ScGe2SbTe5 (P3m1), -2.4% biaxial strain in the (0001) plane | rev-vdW-DF2 | lattice constant a: 4.113 Å | lattice constant c: 17.39 Å | density: 6.192 g/cm³ | mean distance to the nearest neighbour: 2.907 Å | shortest distance from Ge to its first shell of neighbours: 2.878 Å | longest distance from Ge to its first shell of neighbours: 3.066 Å
FeGaO2Cl2, 2D form | PBEsol | lattice constant a: 3.290 Å | lattice constant b: 3.690 Å | mean distance to the nearest neighbour: 2.058 Å | height between the outermost atoms: 5.182 Å
Cd3SeTe2 (P6_3mc, #186) | PBE | lattice constant a: 4.581 Å | lattice constant c: 22.49 Å | density: 5.454 g/cm³ | mean distance to the nearest neighbour: 2.774 Å
ScInO3 (R3c, #161), -1.2% biaxial strain in the (0001) plane | PBEsol | lattice constant a: 5.335 Å | lattice constant c: 14.59 Å | density: 5.755 g/cm³ | mean distance to the nearest neighbour: 2.060 Å | shortest distance from Sc to its first shell of neighbours: 2.046 Å | longest distance from Sc to its first shell of neighbours: 2.181 Å
Mo3TlTe3 (P63/m) | PBEsol | lattice constant a: 9.422 Å | lattice constant c: 4.562 Å | density: 8.285 g/cm³ | mean distance to the nearest neighbour: 2.835 Å | shortest distance from Te to its first shell of neighbours: 2.804 Å | longest distance from Te to its first shell of neighbours: 2.854 Å; vs experiment: a = 9.441 Å
SrSc2HfO6 (Imm2, #44), +0.75% biaxial strain in the (001) plane | PBEsol | lattice constant a: 5.796 Å | lattice constant b: 7.992 Å | lattice constant c: 5.447 Å | density: 5.950 g/cm³ | mean distance to the nearest neighbour: 2.066 Å | shortest distance from Hf to its first shell of neighbours: 2.006 Å
ScTaO4 (Cmc2_1, #36), +1.5% uniaxial strain along [010] | r2SCAN | lattice constant a: 3.712 Å | lattice constant b: 15.88 Å | lattice constant c: 5.207 Å | density: 6.275 g/cm³ | mean distance to the nearest neighbour: 1.955 Å | shortest distance from Sc to its first shell of neighbours: 2.071 Å
MgSnO2 (Imma, #74), +0.5% uniaxial strain along [010] | PBE+D3(BJ) | lattice constant a: 5.531 Å | lattice constant b: 5.605 Å | lattice constant c: 8.480 Å | density: 4.421 g/cm³ | mean distance to the nearest neighbour: 2.061 Å | shortest distance from O to its first shell of neighbours: 2.007 Å
Cd3SiO5 (P4/nmm, #129), +1% biaxial strain in the (001) plane | PBEsol | lattice constant a: 6.885 Å | lattice constant c: 4.956 Å | density: 6.296 g/cm³ | mean distance to the nearest neighbour: 1.903 Å | shortest distance from Cd to its first shell of neighbours: 2.145 Å | longest distance from Cd to its first shell of neighbours: 2.488 Å; vs experiment: unstrained Cd3SiO5 (P4/nmm): a = 6.835, c = 4.954 Å
Co2Ir (I4/mmm, #139), at 2.5 GPa | PBEsol | lattice constant a: 2.596 Å | lattice constant c: 10.37 Å | density: 14.74 g/cm³ | mean distance to the nearest neighbour: 2.485 Å | shortest distance from Ir to its first shell of neighbours: 2.559 Å | longest distance from Ir to its first shell of neighbours: 2.596 Å
Ga2NAs (P3m1), +1.2% biaxial strain in the (0001) plane | PBEsol | lattice constant a: 3.614 Å | lattice constant c: 5.989 Å | density: 5.598 g/cm³ | mean distance to the nearest neighbour: 2.098 Å | shortest distance from N to its first shell of neighbours: 1.948 Å | longest distance from N to its first shell of neighbours: 2.145 Å
LiAgGeS3 (P2_1, #4), -1% biaxial strain in the (001) plane | PBE | lattice constant a: 6.762 Å | lattice constant b: 6.309 Å | lattice constant c: 6.942 Å | density: 3.629 g/cm³ | mean distance to the nearest neighbour: 2.301 Å | shortest distance from Li to its first shell of neighbours: 2.405 Å
Ta3WC4 (C2/m) | PBE | lattice constant a: 10.43 Å | lattice constant b: 3.144 Å | lattice constant c: 5.465 Å | density: 14.59 g/cm³ | mean distance to the nearest neighbour: 2.211 Å | β of the conventional cell: 100.0 °
Mn2SeTe (P-6m2, #187), +1% biaxial strain in the (11-20) plane | PBE | lattice constant a: 3.942 Å | lattice constant c: 6.402 Å | density: 6.157 g/cm³ | mean distance to the nearest neighbour: 2.734 Å | shortest distance from Te to its first shell of neighbours: 2.836 Å | longest distance from Te to its first shell of neighbours: 2.850 Å
orthorhombic Ba2SiO4 (Pnma), at 2 GPa | PBEsol | lattice constant a: 7.453 Å | lattice constant b: 5.716 Å | lattice constant c: 10.11 Å | density: 5.653 g/cm³ | mean distance to the nearest neighbour: 1.926 Å | shortest distance from Ba to its first shell of neighbours: 2.624 Å; vs experiment: Ba2SiO4 (Pnma): a = 7.513, b = 5.772, c = 10.225 Å (diffraction, on the paper's own axes); Ba2SiO4 (Pnma) at ambient pressure: density 5.4 g/cm³
GeSi3 (Fmm2) | PBE | lattice constant a: 3.913 Å | lattice constant b: 9.532 Å | lattice constant c: 9.648 Å | density: 2.895 g/cm³ | mean distance to the nearest neighbour: 2.383 Å | shortest distance from Ge to its first shell of neighbours: 2.409 Å
Pt2GeSi (Pmn21), +1% biaxial strain in the (010) plane | PBE | lattice constant a: 3.689 Å | lattice constant b: 5.733 Å | lattice constant c: 6.154 Å | density: 12.53 g/cm³ | mean distance to the nearest neighbour: 2.479 Å | shortest distance from Ge to its first shell of neighbours: 2.517 Å
ScAlO3 (R3c, #161) | PBEsol | lattice constant a: 5.070 Å | lattice constant c: 13.14 Å | density: 4.085 g/cm³ | mean distance to the nearest neighbour: 1.913 Å | shortest distance from Sc to its first shell of neighbours: 2.057 Å | longest distance from Sc to its first shell of neighbours: 2.195 Å; vs experiment: ScAlO3 (perovskite, Pnma): density 4.28 g/cm³
Ru2CoNiSi8 (C2/m) | PBE | lattice constant a: 14.07 Å | lattice constant b: 3.845 Å | lattice constant c: 6.358 Å | density: 5.348 g/cm³ | mean distance to the nearest neighbour: 2.335 Å | β of the conventional cell: 100.7 °
Si5GeN8 (Pm, #6), -3% uniaxial strain along [100] | PBEsol | lattice constant a: 7.465 Å | lattice constant b: 2.960 Å | lattice constant c: 7.750 Å | density: 3.594 g/cm³ | mean distance to the nearest neighbour: 1.740 Å | shortest distance from N to its first shell of neighbours: 1.722 Å
Cs2SnBrClI4 (I4mm), +3% biaxial strain in the (001) plane | r2SCAN | lattice constant a: 8.479 Å | lattice constant c: 11.01 Å | density: 4.225 g/cm³ | mean distance to the nearest neighbour: 3.028 Å | shortest distance from Br to its first shell of neighbours: 2.641 Å | longest distance from Br to its first shell of neighbours: 2.641 Å
Pb2ZrSnO6 (P4mm, #99) | PBEsol | lattice constant a: 4.121 Å | lattice constant c: 8.294 Å | density: 8.493 g/cm³ | mean distance to the nearest neighbour: 2.141 Å | shortest distance from Zr to its first shell of neighbours: 2.004 Å | longest distance from Zr to its first shell of neighbours: 2.193 Å
HfZrSn2S4Se4 (P3m1) | rev-vdW-DF2 | lattice constant a: 3.741 Å | lattice constant c: 24.28 Å | density: 5.369 g/cm³ | mean distance to the nearest neighbour: 2.643 Å
YVN2Br2 (R3m), at 0.5 GPa | PBE+D3(BJ) | lattice constant a: 3.612 Å | lattice constant c: 28.22 Å | density: 5.119 g/cm³ | mean distance to the nearest neighbour: 2.247 Å | shortest distance from Y to its first shell of neighbours: 2.211 Å | longest distance from Y to its first shell of neighbours: 2.337 Å